Calculated properties

G0W0 from r2SCAN, plus r2SCAN's shift by spin-orbit coupling run on Bi12TiO20 in I23, on the r2SCAN structure finished: calculated least direct gap = 3.73 eV
GGA-PBE run on C14 HfMn₂ finished: volume = 14.1 Å³ per atom; vs experiment: volume = 14.79 Å³/atom (diffraction)
rev-vdW-DF2 run on orthorhombic BaI2 in Pnma finished: formation energy = -1.87 eV per atom; vs experiment: formation enthalpy = -602 kJ/mol (298 K)
OFR2 run on tetragonal TiBe₁₂ in I4/mmm, tetragonal finished: isotropic shear modulus = 138 GPa, isotropic Young's modulus = 304 GPa, isotropic Poisson's ratio = 0.102, elastic constant C11 = 360 GPa, elastic constant C12 = -2.5 GPa, elastic constant C13 = 33.4 GPa; vs experiment: shear modulus = 127 GPa (ceramic, ultrasonic velocity), Young's modulus = 282 GPa (D2b), Poisson's ratio = 0.099 (D2b)
RPBE run on AgTaO3 in R3c finished: formation energy = -1.84 eV per atom
LAK run on orthorhombic CsB₃O₅ in P2₁2₁2₁, orthorhombic finished: formation energy = -2.57 eV per atom
HSE06+D3 run on monoclinic CaV₂O₆ in C2/m, monoclinic finished: lattice constant a = 9.765 Å, lattice constant b = 3.619 Å, lattice constant c = 7.055 Å, cell angle β = 104.59 degrees; vs experiment: a = 10.063, b = 3.674, c = 7.04 Å (powder, synchrotron X-ray diffraction, on the paper's own axes)
DFT-LDA run on NASICON-type RbTi₂(PO₄)₃ finished: calculated least direct gap = 2.92 eV
HSE06 hybrid DFT run on orthorhombic EuZnGeS₄ in Fddd, orthorhombic finished: calculated band gap = 1.20 eV; vs experiment: EuZnGeS4 (orthorhombic, Fdd2): band gap = 2.26 eV (single crystal)
r2SCAN+rVV10 run on B1 YbTe finished: lattice constant a = 6.226 Å; vs experiment: a = 6.359 Å
PBE0 run on SrHfO3 in Pnma finished: calculated band gap = 6.62 eV; vs experiment: SrHfO3 (Pnma): band gap = 6.1 eV (film, spectroscopic ellipsometry)
rVV10 run on C54 TiSi₂ finished: formation energy = -0.42 eV per atom; vs experiment: formation enthalpy = -42.9 kcal/mol (orthorhombic)
HSE06+D3 run on half-Heusler DyNiSb finished: formation energy = -1.18 eV per atom
r2SCAN0 run on monoclinic SbTeI in C2/m, monoclinic, on the r2SCAN+rVV10 structure finished: calculated band gap = 1.91 eV; vs experiment: SbTeI (phase not stated): optical gap = 1.28 eV (in the basal plane, light polarised E perpendicular to c)
optB86b-vdW run on lillianite (Pb₃Bi₂S₆) finished: formation energy = -0.51 eV per atom
BLYP run on orthorhombic LaInO₃ in Pnma, orthorhombic finished: volume = 15.0 Å³ per atom; vs experiment: volume = 13.97 Å³/atom (295 K, diffraction)